Simulation summary

PET-OMat-S+D3(BJ) (machine-learned potential) gives HfSnS2Se2 (space group Pm) a V/N of 23.8 Å³/atom.
PET-OMat-S+D3(BJ) (machine-learned potential) predicts that ordered Ga0.6Al0.4Sb (space group R3m) has a V/N of 29.0 Å³/atom.
PBE predicts that Hg2SeS (space group P-4m2) has a V/N of 28.9 Å³/atom.
Measurements on Y2O3 (Ia-3) find a volume of 14.89 Å³/atom (diffraction). r2SCAN predicts that hexagonal yttrium(III) oxide (space group P-3m1) has a V/N of 13.5 Å³/atom.